DFT results

Calculations on PbRuO₃ in Pm3̄m with GGA-PBEsol yield a net magnetic moment μ of 0.2 μB/atom.
With MACE-MPA-0 (machine-learned potential), we obtain for ordered Sn₀.₂Si₀.₈C in P3m1 a lowest Γ-point phonon frequency excluding acoustic modes (imaginary reported as negative) of 91.02 cm^-1.
As measured, unstrained IrO2 (P42/mnm) has a volume of 10.68 Å³/atom (diffraction). Calculations on IrO₂ in P4₂/mnm (+1% biaxial strain in the (110) plane) with GGA-PBE yield a cell volume per atom of 11 A^3/atom.
With GFN1-xTB (tight binding), we obtain for ordered W₀.₂₅Mo₀.₇₅S₁.₅Se₀.₅ in Cm (remark: doubtful: it relaxed to a cell whose proportions differ from the given one's by over 8%) a mh* (harmonic average over directions) of 0.929 mₑ, a shear modulus (VRH average) of 27.40 GPa, an E_Hill of 70.22 GPa and an isotropic Poisson ratio (VRH) of 0.282.
Measurements on K2O2 (Cmce) find a formation enthalpy of -494.8 kJ/mol (298 K, Kubaschewski thermochemical tables). With GGA-PBEsol, we obtain for KO in P-62m an E_f of -1.1 eV atom⁻¹.
With GGA-PBEsol, we obtain for Ba₂SnTiO₆ in P4/mmm (at 4 GPa) a cell volume per atom of 13 A^3/atom.
With SevenNet-l3i5 (machine-learned potential), we obtain for ZrCo₆Ge₃Si₃ in P6̄m2 a shear modulus (VRH average) of 80.18 GPa, an E_Hill of 209.9 GPa, a second-order elastic constant C11 of 276.6 GPa, a second-order elastic constant C12 of 122.3 GPa, a second-order elastic constant C13 of 111.0 GPa and a second-order elastic constant C33 of 435.2 GPa.
With PBE0, we obtain for Al4SbAs3 in P-43m (+0.75% biaxial strain in the (001) plane) a theoretical bandgap energy of 2.0 eV.
Measurements on HfO2 (P21/c) find a highest zone-centre phonon of 773 cm⁻¹ (Raman scattering). Calculations on t-HfO₂ with DFT-LDA (remark: without LO-TO splitting) yield a top zone-centre optical mode of 683 cm^-1.
With GGA-PBEsol, we obtain for MgZnSc4Se8 in F-43m (-3% biaxial strain in the (001) plane) an effective mass of electrons of 0.25 mₑ.
Calculations on ordered Sn₀.₅Si₂.₅N₄ in Pm with PET-OMat-S+D3(BJ) (machine-learned potential) yield a cell volume per atom of 11 A^3/atom.
With GGA-PBEsol, we obtain for half-Heusler NbCoSb in F-43m a cell volume per atom of 17 A^3/atom.